CuSrSb2O5 (space group P-1, No. 2); DFT-r2SCAN; calculated electronic band gap 1.17 eV
PdMnGe2 (space group P2/m, No. 10); DFT-r2SCAN; calculated electronic band gap 0.00 eV
CdI2-type HfTe2; r2SCAN+rVV10; calculated electronic band gap 0.00 eV
NaAlSe2O8 (space group C2/m, No. 12); DFT-r2SCAN; calculated electronic band gap 4.02 eV
Sr3CaH6F2 (space group F-43m); DFT-r2SCAN; calculated electronic band gap 2.52 eV
AlMn4Ti4 (space group Pmma, No. 51); DFT-PBEsol; calculated electronic band gap 0.00 eV
BaZrB2O6 (space group R-3c, No. 167); DFT-HSE06; calculated electronic band gap 6.03 eV
Pd2AgNa3Te4 (space group Pmn21, No. 31); DFT-HSE06; calculated electronic band gap 1.10 eV
InGaS3 (space group Cc); DFT-HSE06; calculated electronic band gap 2.38 eV; vs observed: InGaS3 (P61): band gap 2.73 eV (imaging spectroscopic ellipsometry)
tetragonal LiYO2 (space group I41/amd); DD-RSH-CAM with spin-orbit coupling; calculated electronic band gap 7.50 eV
Zr2Te3F2 (space group P2/m); r2SCAN+rVV10; calculated electronic band gap 0.00 eV
GaY2LaO6 (space group P1, No. 1); DFT-r2SCAN; calculated electronic band gap 4.30 eV